Simulation summary

Calculations on Pd2Si [P63/mmc] with SevenNet-l3i5 (machine-learned potential) yield a volume of 14.5 Å3/atom. Measurements on Pd2Si (P-62m) find a volume of 13.94 Å³/atom (diffraction).
With r²SCAN, we obtain for Fe5BGe2 [I4/mcm] (+2% biaxial strain in the (100) plane) a volume of 11.6 Å3/atom.
With r²SCAN, we obtain for Rb$_2$SBr$_4$ [I4/mmm] a volume of 37.8 Å3/atom.
Calculations on InPd$_2$Pt$_3$ [Fddd] (under 7.5 GPa pressure) with MACE-MPA-0 (machine-learned potential) yield a volume of 15.6 Å3/atom.
With HSE06, we obtain for FeLiO$_3$ [R$\bar{3}$] a volume of 9.4 Å3/atom.
With r²SCAN, we obtain for kesterite SnZnCu$_2$Se$_4$ [I$\bar{4}$] a volume of 23.1 Å3/atom. Measurements on SnZnCu2Se4 (I-42m) find a volume of 22.93 Å³/atom (diffraction).
Calculations on ScPt5As [P4/mmm] with GGA-PBEsol yield a volume of 15.9 Å3/atom.
With HSE06, we obtain for AlIrVLi [F$\bar{4}$3m] a volume of 13.0 Å3/atom.
Calculations on Ni3Fe [I4/mmm] with r²SCAN yield a volume of 10.8 Å3/atom. Measurements on Ni3Fe (Pm-3m) find a volume of 11.14 Å³/atom (diffraction).
Calculations on InTe$_2$ [C2/m] with PET-OMAD-S (machine-learned potential) yield a volume of 30.2 Å3/atom.
With WC, we obtain for Co$_2$Ta [Fd$\bar{3}$m] (NM calculation) a volume of 12.2 Å3/atom. Experiment gives Co2Ta (Fd-3m) a volume of 12.59 Å³/atom (diffraction).
Calculations on ZnLaCsF$_6$ [P312] with PET-MAD-S 1.6+D3(BJ) (machine-learned potential) yield a volume of 21.1 Å3/atom.
With PET-OMat-S (machine-learned potential), we obtain for NiCo$_5$Rh$_4$ [P$\bar{6}$m2] ([11$\bar{2}$0] axis strained uniaxially by +2%) a volume of 12.5 Å3/atom.
Calculations on Pt$_4$FePd$_3$ [P4/mmm] with GGA-PBEsol yield a volume of 14.4 Å3/atom.
With r²SCAN, we obtain for Nb$_2$BaLi$_2$O$_7$ [I4/mmm] a volume of 12.0 Å3/atom.
Calculations on Zr3Pd2Si3 [Cmcm] with GGA-PBEsol yield a volume of 16.5 Å3/atom.
With r2SCAN+D3(BJ), we obtain for C$_{14}$H$_{14}$N$_4$O$_6$ [P$\bar{1}$] ([010] axis strained uniaxially by +1.2%) a volume of 8.7 Å3/atom. As measured, unstrained C14H14N4O6 (P-1) has a volume of 9.12 Å³/atom (100 K, diffraction).
With rev-vdW-DF2, we obtain for SnSe2 [R-3m] a volume of 26.2 Å3/atom. When SnSe2 (P-3m1) is measured, the volume is 25.64 Å³/atom (diffraction).
With r2SCAN+rVV10, we obtain for PdSnSe4 [C2/m] (started as P-1) a volume of 23.3 Å3/atom.
With GGA-PBEsol, we obtain for metacinnabar (HgS) (under biaxial strain of -0.75% in the (001) plane) a volume of 25.4 Å3/atom. In the lab, unstrained HgS (F-43m) shows a volume of 25.05 Å³/atom (diffraction).
Calculations on ZnCaSr$_4$ [P4/mmm] with HSEsol yield a volume of 43.7 Å3/atom.
With GGA-PBEsol, we obtain for Mg7Bi2 [P-31m] a volume of 24.3 Å3/atom.
With HSE06+D3(BJ), we obtain for Mo$_2$NbTiS$_8$ [P$\bar{6}$m2] a volume of 17.3 Å3/atom.
With MACE-MPA-0 (machine-learned potential), we obtain for ZnCu$_2$Si$_2$ [C2/m] a volume of 15.0 Å3/atom.
Calculations on ZnPb$_3$Te$_4$ [P$\bar{4}$3m] with r²SCAN yield a volume of 42.5 Å3/atom.
With WC, we obtain for Ti$_2$TaSi$_2$C$_5$ [P3m1] a volume of 12.2 Å3/atom.
With r²SCAN, we obtain for ZnNbNO [P4/nmm] a volume of 11.0 Å3/atom.
Calculations on CuRhLu$_2$Ge$_4$ [Amm2] with GGA-PBEsol yield a volume of 17.8 Å3/atom.
With r²SCAN, we obtain for InBN$_2$ [R3m] a volume of 10.6 Å3/atom.
With GGA-PBEsol, we obtain for cubic perovskite MnTlCl$_3$ [Pm$\bar{3}$m] a volume of 23.7 Å3/atom.
Calculations on C$_2$N$_2$Se [Cmce] with r2SCAN+D4 yield a volume of 20.6 Å3/atom. Experiment gives C2N2Se (Pbca) a volume of 18.94 Å³/atom (200 K, diffraction).
With r²SCAN, we obtain for Al$_2$CoSO$_8$ [Cmmm] (under biaxial strain of -0.8% in the (001) plane) a volume of 8.3 Å3/atom.